Simulation summary

HfO₄Si [#109]; r²SCAN (remark: doubtful: it includes the strain energy of another functional's geometry); formation energy -3.10 eV/atom; vs measured: HfO4Si (hafnon (zircon structure), I41/amd): formation enthalpy -2050.6 kJ/mol (298 K, drop solution calorimetry)
As₄GaIn₃ [#160]; r²SCAN; formation energy -0.39 eV/atom
AgRu [#187]; r²SCAN (remark: doubtful: it includes the strain energy of another functional's geometry); formation energy 0.54 eV/atom
Be₃CdSSe₃ [#160]; WC; formation energy -0.73 eV/atom
NiO₈P₂Sn [#12]; DFT-LDA; formation energy -2.02 eV/atom
Cd₃SSe₂ [#119]; GGA-PBE; formation energy -0.67 eV/atom
BaLaO₆Ti₂ [#225]; r²SCAN; formation energy -3.47 eV/atom
Zn3S2Se [P3m1]; GGA-PBE; formation energy -0.77 eV/atom
CuSbBr4 [P2/m]; PBEsol+D3; formation energy -0.64 eV/atom
Al₂NP [#156]; r²SCAN; formation energy -0.81 eV/atom
Co4HfZrSi4 [Cmmm]; r²SCAN (remark: doubtful: it includes the strain energy of another functional's geometry); formation energy -0.74 eV/atom
B₅P₆Sc [#189]; PBE+D3(BJ); formation energy 0.20 eV/atom
B4Al2P5As [Pmm2]; PET-MAD-S 1.6 (machine-learned potential); formation energy -0.31 eV/atom
AlNNb [#129]; PET-OMAD-S (machine-learned potential); formation energy -0.70 eV/atom
Rb3LiGe4 [Pnma]; GGA-PBEsol; formation energy -0.25 eV/atom
W2Se3Te [Imm2]; PET-OMat-S+D3(BJ) (machine-learned potential); formation energy -0.42 eV/atom
HfSe₄Sn [#65]; PET-OMAD-S (machine-learned potential); formation energy -0.65 eV/atom
InHgO [Cmme]; GGA-PBEsol (remark: doubtful: it includes the strain energy of another functional's geometry); formation energy -0.12 eV/atom
Sc4YB2N7 [Cm]; PET-OMat-S (machine-learned potential); formation energy -1.28 eV/atom
Hf₂O₆PbSn [#123]; DFT-LDA; formation energy -2.90 eV/atom
CrCuO₂ [#12]; GGA-PBEsol (remark: doubtful: it includes the strain energy of another functional's geometry); formation energy -1.50 eV/atom; vs measured: CrCuO2 (delafossite 3R, R-3m): formation enthalpy -670.8 kJ/mol, or -1.738 eV/atom (powder, 298 K, third-law analysis of literature emf data with measured heat capacity)
HfO₈TiZr₂ [#121]; GGA-PBEsol; formation energy -3.42 eV/atom
MoSeTe₃V [#156]; GGA-PBE (remark: doubtful: it includes the strain energy of another functional's geometry); formation energy -0.34 eV/atom
Ca₂HfO₆Zr [#123]; DFT-LDA; formation energy -3.55 eV/atom
BiInIr [#216]; GGA-PBE; formation energy -0.04 eV/atom
Zr2TiN3 [P21/m]; DFT-LDA (remark: doubtful: it includes the strain energy of another functional's geometry); formation energy -2.14 eV/atom
KO₆TiZr₂ [#38]; SevenNet-0 (machine-learned potential); formation energy -2.81 eV/atom
GaInO₂ [#160]; PBE+D2 (remark: doubtful: it includes the strain energy of another functional's geometry); formation energy -1.21 eV/atom
O₅PbS₂ [#14]; MACE-MPA-0 (machine-learned potential) (remark: doubtful: it relaxed to a cell whose proportions differ from the given one's by over 8%); formation energy -1.37 eV/atom
HfTi3Nb2N6 [P4/mmm]; PET-OMat-S (machine-learned potential); formation energy -1.49 eV/atom
CsCl-type RuZr; LAK; formation energy -0.78 eV/atom; vs measured: formation enthalpy -150 kJ/mol (calorimetry)
CdCoO₆Ti₂ [#26]; PBE+U; formation energy -2.58 eV/atom